DFT results

* orthorhombic Sc<sub>3</sub>Ni<sub>6</sub>Zn<sub>2</sub>In (Immm): r2SCAN ρ 7.267 g/cm³, average distance from each atom to its closest neighbor 2.574 Å, lattice parameter along the a axis 4.287 Å, b-axis lattice constant 6.073 Å, c 12.86 Å, In–neighbour distance averaged over the 8 closest atoms 2.692 Å
* Ti2PtIrCu2Al2 (P-4m2): r2SCAN ρ 9.779 g/cm³, average distance from each atom to its closest neighbor 2.627 Å, lattice parameter along the a axis 4.306 Å, c 6.082 Å, average Ir-site bond length (8 nearest neighbors) 2.624 Å
* tetragonal YTiGe (P4/nmm): PBEsol ρ 5.695 g/cm³, average distance from each atom to its closest neighbor 2.795 Å, lattice parameter along the a axis 4.012 Å, c 7.587 Å, average Ti-site bond length (8 nearest neighbors) 2.780 Å; vs observed: a = 4.049, c = 7.63 Å (diffraction)
* orthorhombic Mg<sub>3</sub>Rh<sub>2</sub>Ir (Cmmm): r2SCAN ρ 8.832 g/cm³, average distance from each atom to its closest neighbor 2.674 Å, lattice parameter along the a axis 4.374 Å, b-axis lattice constant 13.12 Å, c 3.087 Å, average Ir-site bond length (8 nearest neighbors) 2.678 Å
* Be3CdTe4 (Cm): r2SCAN ρ 5.253 g/cm³, average distance from each atom to its closest neighbor 2.504 Å, lattice parameter along the a axis 15.48 Å, b-axis lattice constant 4.124 Å, c 7.230 Å, β angle of the conventional unit cell 117.1 deg
* LaTi2PdRh (Fmm2): r2SCAN ρ 7.244 g/cm³, average distance from each atom to its closest neighbor 2.691 Å, Rh–neighbour distance averaged over the 5 closest atoms 2.547 Å, Pd–neighbour distance averaged over the 5 closest atoms 2.613 Å
* tetragonal SrCaCu<sub>2</sub>Si<sub>2</sub> (P4mm): PBEsol ρ 4.315 g/cm³, average distance from each atom to its closest neighbor 2.631 Å, lattice parameter along the a axis 4.174 Å, c 6.869 Å, average Cu-site bond length (4 nearest neighbors) 2.426 Å
* tetragonal Ir<sub>2</sub>PtNiAl<sub>2</sub> (P4mm): r2SCAN ρ 14.41 g/cm³, average distance from each atom to its closest neighbor 2.513 Å, lattice parameter along the a axis 2.922 Å, c 9.339 Å, average Ir-site bond length (first coordination sphere) 2.704 Å
* K2CaMgF6 (Fm-3m): r2SCAN ρ 2.901 g/cm³, average distance from each atom to its closest neighbor 2.198 Å, lattice parameter along the a axis 8.375 Å, average K-site bond length (12 nearest neighbors) 2.963 Å
* orthorhombic NbTa<sub>2</sub>Mo<sub>3</sub> (Cmm2): r2SCAN ρ 12.28 g/cm³, average distance from each atom to its closest neighbor 2.734 Å, lattice parameter along the a axis 3.201 Å, b-axis lattice constant 4.601 Å, c 13.64 Å, average Nb-site bond length (14 nearest neighbors) 3.005 Å
* CrB-type YCo (Cmcm): r2SCAN ρ 6.106 g/cm³, average distance from each atom to its closest neighbor 2.529 Å, lattice parameter along the a axis 4.127 Å, b-axis lattice constant 10.09 Å, c 3.862 Å, average Co-site bond length (9 nearest neighbors) 2.788 Å; vs observed: a = 4.106, b = 10.358, c = 3.906 Å (single-crystal and powder diffraction, on the paper's own axes)
* Ni7Ge (Fm-3m), +1.2% biaxial strain in the (001) plane: r2SCAN ρ 9.192 g/cm³, average distance from each atom to its closest neighbor 2.480 Å, smallest first-neighbour distance of germanium 2.480 Å, longest Ge–X distance (X = first-shell neighbor) 2.512 Å, strain perpendicular to the (001) plane -1.375 %
* TaNb3Co4Ge4 (P-43m): r2SCAN ρ 8.988 g/cm³, average distance from each atom to its closest neighbor 2.454 Å, lattice parameter along the a axis 5.669 Å, Nb–neighbour distance averaged over the 4 closest atoms 2.455 Å, Ta–neighbour distance averaged over the 4 closest atoms 2.454 Å
* orthorhombic Zn<sub>3</sub>Se<sub>2</sub>Te (Imm2): HSE06 ρ 5.330 g/cm³, average distance from each atom to its closest neighbor 2.498 Å, lattice parameter along the a axis 4.142 Å, b-axis lattice constant 12.41 Å, c 5.838 Å, average Zn-site bond length (4 nearest neighbors) 2.535 Å
* tetragonal Hf<sub>2</sub>Al (I4/mcm): r2SCAN ρ 10.50 g/cm³, average distance from each atom to its closest neighbor 2.806 Å, lattice parameter along the a axis 6.808 Å, c 5.238 Å, average Al-site bond length (10 nearest neighbors) 2.844 Å; vs observed: density 10.283 g/cm³ (X-ray), a = 6.775 Å (polycrystal, X-ray powder diffraction)
* monoclinic V<sub>4</sub>Se<sub>3</sub>S<sub>5</sub> (Cm): rVV10 ρ 4.408 g/cm³, average distance from each atom to its closest neighbor 2.401 Å, lattice parameter along the a axis 11.45 Å, b-axis lattice constant 6.597 Å, c 5.994 Å, β angle of the conventional unit cell 90.76 deg
* HfRe3S6Te2 (P3m1): r2SCAN+D3(BJ) ρ 7.987 g/cm³, average distance from each atom to its closest neighbor 2.476 Å, lattice parameter along the a axis 3.395 Å, average Re-site bond length (6 nearest neighbors) 2.497 Å
* W2Nb2Ge3Si5 (P4mm): r2SCAN ρ 8.645 g/cm³, average distance from each atom to its closest neighbor 2.656 Å, lattice parameter along the a axis 4.641 Å, c 8.130 Å, average Nb-site bond length (10 nearest neighbors) 2.701 Å
* tetragonal MgPd<sub>5</sub>Se (P4/mmm): r2SCAN ρ 9.433 g/cm³, average distance from each atom to its closest neighbor 2.609 Å, lattice parameter along the a axis 3.988 Å, c 7.032 Å, average Se-site bond length (8 nearest neighbors) 2.537 Å
* rhombohedral Sr<sub>2</sub>LaTaO<sub>6</sub> (R-3): HSE06 ρ 6.460 g/cm³, average distance from each atom to its closest neighbor 2.136 Å, lattice parameter along the a axis 6.051 Å, c 14.38 Å, average Sr-site bond length (6 nearest neighbors) 2.621 Å
* tetragonal K<sub>2</sub>SrMgP<sub>2</sub> (P-4m2): HSE06 ρ 2.316 g/cm³, average distance from each atom to its closest neighbor 3.006 Å, lattice parameter along the a axis 4.862 Å, c 7.645 Å, average Sr-site bond length (4 nearest neighbors) 2.866 Å
* Ag2ZnSiSe4 (Pc): PBEsol ρ 5.522 g/cm³, average distance from each atom to its closest neighbor 2.384 Å, lattice parameter along the a axis 6.686 Å, b-axis lattice constant 6.879 Å, c 10.53 Å, β angle of the conventional unit cell 129.1 deg
* triclinic MgCdSi<sub>2</sub>Sb<sub>3</sub>P (P1): r2SCAN ρ 4.426 g/cm³, average distance from each atom to its closest neighbor 2.467 Å, lattice parameter along the a axis 6.139 Å, b-axis lattice constant 6.257 Å, c 7.166 Å, P–neighbour distance averaged over the 4 closest atoms 2.429 Å
* tetragonal Hf<sub>3</sub>NbN<sub>4</sub> (I4/mmm): r2SCAN ρ 12.47 g/cm³, average distance from each atom to its closest neighbor 2.234 Å, lattice parameter along the a axis 4.500 Å, c 9.001 Å, average Nb-site bond length (6 nearest neighbors) 2.264 Å